DFT-r2SCAN predicts that Cu5Y [No. 216] has a shortest Cu–Cu distance of 2.44 angstrom and an Y–Cu nearest-neighbor distance of 2.90 angstrom.
DFT-r2SCAN gives HfN5Sc4 [No. 71] an average Bader volume of Sc of 8.7 Å³, an average Bader volume of Hf of 10.7 Å³ and an average Bader volume of N of 13.7 Å³.
DFT-r2SCAN predicts that Au3Ge4IrSr2 [No. 115] has a C_abs/V of a small sphere in water (400–700 nm) of 26 μm²/μm³ and a C_abs/V of a small sphere in water (700–1350 nm) of 5.0 μm²/μm³.
DFT-r2SCAN predicts that Ga2InTi9 [No. 123] has a maximum spin moment within an atomic sphere of 0.57 Bohr magnetons and an altermagnetic stabilisation energy, min E_other − min EAM of -5.3 meV per magnetic atom.
DFT-r2SCAN predicts that TiFe4Si2 [P42/mnm] has an avg. Bader charge (Ti) of 1.43 e, an avg. Bader charge (Fe) of -0.06 e and an avg. Bader charge (Si) of -0.60 e.
r2SCAN+U+rVV10 predicts that K3CaCr2Cl9 [P-3m1] has a magnitude of the Cr quadrupole coupling constant of 0.248 MHz and a maximum chromium nuclear quadrupole resonance (NQR) frequency of 0.124 MHz.
r2SCAN+rVV10 predicts that AgCl4HgRb [No. 11] has an average Bader volume of Rb of 27.7 Å³, an average Bader volume of Ag of 19.9 Å³, an average Bader volume of Hg of 22.9 Å³ and an average Bader volume of Cl of 30.7 Å³.
DFT-r2SCAN gives MoRu5Zr6 [No. 65] a density of states at the Fermi level of 0.38 per eV per atom.
DFT-r2SCAN predicts that calcium metagermanate (CaGeO3) [No. 15] has a volume per atom of 14.1 Å³ per atom. Measurements on CaGeO3 (Pnma) find a volume of 10.32 Å³/atom (diffraction).
r2SCAN+U+rVV10 predicts that CaI6Mn2 [No. 162] has a VB1–VB2 splitting in the spin channel of the VBM of 0.00 eV.
DFT-r2SCAN predicts that CuLu2RbS3Se [No. 63] has a density of states effective mass for electrons of 1.0 m0, an effective DOS Nc (T = 300 K) of 2.7e+19 per cm³, a spacing of the two lowest CBs of 0.00 eV, a mh of 0.83 m0, a hole DOS mass mdh of 1.2 m0 and a valence-band effective DOS at 300 K of 3.3e+19 per cm³.
r2SCAN+U gives FrI6U [No. 5] an average Bader volume of Fr of 48.4 Å³, an average Bader volume of U of 20.7 Å³ and an average Bader volume of I of 55.5 Å³.